DFT results

When Ni (Fm-3m) is measured, the C12 is 150 GPa (rounded values), the C44 is 123 GPa (single crystal, mean of published measurements), the ordered moment is 0.6 μB (for Ni, reduced to saturation at 0 K), the Poisson's ratio is 0.32 (fcc, polycrystal), the longitudinal speed of sound is 5.63 km/s (293 K, isotropic solid) and the transverse speed of sound is 2990 m/s. At the revPBE level, fcc Ni shows an elastic stiffness coefficient c12 of 143.4 GPa, an elastic stiffness coefficient c44 of 119.8 GPa, a maximum site-projected spin moment of 0.677 μB, a Poisson's ratio νH in the Hill approximation of 0.290, a polycrystalline P-wave velocity of 5.830 km/s and an aggregate shear-wave velocity VS of 3.169 km/s.
Measurements on Co (Fm-3m) find a C12 of 160 GPa (298 K), a C44 of 92 GPa (298 K) and a Poisson's ratio of 0.337 (β (fcc), 298 K). Measurements on Co (cubic close-packed (fcc), nanocrystalline, Fm-3m) find an ordered moment of 1.8 μB (film, 21.6 nm, for Co, 300 K, SQUID magnetometry). Measurements on Co (fcc + hcp) find a transverse speed of sound of 2.98 km/s (polycrystal, cast, mixed 33% fcc and 67% hcp). Measurements on Co (hcp, P63/mmc) find a longitudinal speed of sound of 5730 m/s (293 K). According to r2SCAN meta-GGA, Co (Fm-3m) has an elastic stiffness coefficient c12 of 173.6 GPa, an elastic stiffness coefficient c44 of 162.9 GPa, a maximum site-projected spin moment of 1.875 μB, a Poisson's ratio νH in the Hill approximation of 0.285, a polycrystalline P-wave velocity of 6.225 km/s and an aggregate shear-wave velocity VS of 3.411 km/s.